Pb2RbPBr2 (P-6m2), phosphorus-site germanium (GeP), 1/4 substitution by PBE (remark: doubtful: the moment doesn't fit the electron count, so bands are partly filled on this k-mesh) => theoretical largest spacing between adjacent energy levels near the Fermi level 0.302 eV, theoretical occupied-unoccupied gap 0.000 eV
Al2GaN3 (Cm), neutral aluminum vacancy defect (VAl) (site 4 of 4), cell size N_atoms = 36 by r²SCAN (remark: doubtful: two programs disagree under PBEsol) => theoretical largest spacing between adjacent energy levels near the Fermi level 2.304 eV, theoretical occupied-unoccupied gap 0.398 eV; vs measured: Al2GaN3 (alloy, P63mc): band gap = 4.87 eV (film, optical transmittance and reflectance)
molybdenum disulfide, molybdenum-site tungsten (WMo) in a sheet, 1/12 substitution by HSE06@PBE => theoretical largest spacing between adjacent energy levels near the Fermi level 2.387 eV, theoretical occupied-unoccupied gap 2.387 eV
lanthanum yttrium oxide (P-3m1), oxygen-site chlorine (ClO) (next to 4 Y), 1/18 substitution by r²SCAN+D3(BJ)-ATM => theoretical largest spacing between adjacent energy levels near the Fermi level 4.012 eV, theoretical occupied-unoccupied gap 0.000 eV
CrO3 (Ama2) by LDA => theoretical largest spacing between adjacent energy levels near the Fermi level 1.908 eV, theoretical occupied-unoccupied gap 1.908 eV; vs measured: optical gap = 2.0 eV (crystalline)
InGaAl2N4 (P-42m), neutral Ga-on-In antisite, 32-atom cell by PBE+D4 => theoretical largest spacing between adjacent energy levels near the Fermi level 1.995 eV, theoretical occupied-unoccupied gap 1.995 eV
Al3B2P5 (Cm) by HSE06 => theoretical largest spacing between adjacent energy levels near the Fermi level 1.307 eV, theoretical occupied-unoccupied gap 1.307 eV
SnSiGe2 (P1), neutral tin vacancy defect (VSn) (site 2 of 3), cell size N_atoms = 24 by LAK (remark: doubtful: the cell, or its vacuum, may be too small for this result) => theoretical largest spacing between adjacent energy levels near the Fermi level 0.280 eV
Al5Ga3N8 (Cm) by LDA => theoretical largest spacing between adjacent energy levels near the Fermi level 3.450 eV, theoretical occupied-unoccupied gap 3.450 eV
ferroelectric LiTaO3 (R3c) by PBEsol+U => theoretical largest spacing between adjacent energy levels near the Fermi level 3.654 eV, theoretical occupied-unoccupied gap 3.654 eV; vs measured: band gap = 4.7 eV
In2GaAl2N5 (R3m), S substituting for N (next to 3 Ga and 1 In), 1 in 15 by PBE => theoretical largest spacing between adjacent energy levels near the Fermi level 0.622 eV, theoretical occupied-unoccupied gap 0.000 eV
CdMgF4 (Cmmm), +1.5% biaxial strain in the (010) plane, {110} in the parent tetragonal cell by mBJ => theoretical largest spacing between adjacent energy levels near the Fermi level 7.669 eV, theoretical occupied-unoccupied gap 7.669 eV
Al4ZnMgO8 (F-43m), neutral oxygen vacancy defect (VO) (next to 3 Al and 1 Zn), cell size N_atoms = 28 by HSE06@PBE => theoretical largest spacing between adjacent energy levels near the Fermi level 3.667 eV, theoretical occupied-unoccupied gap 3.667 eV
AlSc2N3 (P2/m) by mBJ => theoretical largest spacing between adjacent energy levels near the Fermi level 1.390 eV, theoretical occupied-unoccupied gap 1.390 eV
BaTiSe2H2 (Pmm2) by HSE06 => theoretical largest spacing between adjacent energy levels near the Fermi level 1.204 eV, theoretical occupied-unoccupied gap 1.204 eV
trigonal selenium (P3221), tellurium at a substitutional site (TeSe), 1/27 substitution by LDA => theoretical largest spacing between adjacent energy levels near the Fermi level 0.214 eV, theoretical occupied-unoccupied gap 0.214 eV; vs measured: undoped Se (P3121): band gap = 1.74 eV
Al3NPAs (Imm2), neutral aluminum on the phosphorus site (AlP), cell size N_atoms = 30 by HSE06 (remark: doubtful) => theoretical largest spacing between adjacent energy levels near the Fermi level 0.637 eV
monoclinic hafnium oxide, oxygen-site fluorine (FO) (4-fold site), x_F = 12.5% by WC => theoretical largest spacing between adjacent energy levels near the Fermi level 3.498 eV, theoretical occupied-unoccupied gap 0.090 eV; vs measured: undoped HfO2 (monoclinic, P21/c): band gap = 5.7 eV
cadmium diphosphide (I4122) by SCAN => theoretical largest spacing between adjacent energy levels near the Fermi level 0.920 eV, theoretical occupied-unoccupied gap 0.920 eV; vs measured: CdP2 (P43212): band gap = 2.02 eV (single crystal, 293 K)
orthorhombic tridymite (silica) (C2221) by HSE06 => theoretical largest spacing between adjacent energy levels near the Fermi level 7.380 eV, theoretical occupied-unoccupied gap 7.380 eV; vs measured: SiO2 (amorphous, fused silica): band gap = 9.0 eV (298 K)
Ge3Si3N8 (P-6) by HSE06 => theoretical largest spacing between adjacent energy levels near the Fermi level 4.837 eV, theoretical occupied-unoccupied gap 4.837 eV
InAl5N6 (P3m1) by HSE06 => theoretical largest spacing between adjacent energy levels near the Fermi level 2.531 eV, theoretical occupied-unoccupied gap 2.531 eV
SnGe2Si3N8 (Pm), neutral tin on the silicon site (SnSi) (site 3 of 3), cell size N_atoms = 28 by HSE03 => theoretical largest spacing between adjacent energy levels near the Fermi level 3.317 eV, theoretical occupied-unoccupied gap 3.317 eV
MoWS3Se (Cm), molybdenum-site rhenium (ReMo) (next to 5 S and 1 Se), 1/4 substitution by PBEsol => theoretical largest spacing between adjacent energy levels near the Fermi level 0.407 eV, theoretical occupied-unoccupied gap 0.000 eV
Zn4Te3S (P-43m) by HSE06@PBE => theoretical largest spacing between adjacent energy levels near the Fermi level 1.932 eV, theoretical occupied-unoccupied gap 1.932 eV
AlGaN2 (P3m1) by HSE06 => theoretical largest spacing between adjacent energy levels near the Fermi level 3.935 eV, theoretical occupied-unoccupied gap 3.935 eV
Sb2STe2, sheet by PBE => theoretical largest spacing between adjacent energy levels near the Fermi level 0.882 eV, theoretical occupied-unoccupied gap 0.882 eV
TiZrBa2O6 (Pmm2) by HSE06 => theoretical largest spacing between adjacent energy levels near the Fermi level 3.911 eV, theoretical occupied-unoccupied gap 3.911 eV; vs measured: TiZrBa2O6 (alloy, Pm-3m): band gap = 3.3 eV (diffuse reflectance)
Ge4SnSiN8 (R3m) by PBE => theoretical largest spacing between adjacent energy levels near the Fermi level 1.595 eV, theoretical occupied-unoccupied gap 1.595 eV
Ag3CuCl4 (P-43m), copper-site zinc (ZnCu), 1/4 substitution by PBE => theoretical largest spacing between adjacent energy levels near the Fermi level 0.350 eV, theoretical occupied-unoccupied gap 0.000 eV
AlGaCu2O4 (P-3m1), neutral gallium on the copper site (GaCu), cell size N_atoms = 32 by HSE06 => theoretical largest spacing between adjacent energy levels near the Fermi level 1.282 eV, theoretical occupied-unoccupied gap 1.282 eV; vs measured: undoped CuAl0.5Ga0.5O2 (alloy, R-3m): band gap = 2.84 eV (optical absorption)
ScSbO4 (I-4) by PBE => theoretical largest spacing between adjacent energy levels near the Fermi level 3.643 eV, theoretical occupied-unoccupied gap 3.643 eV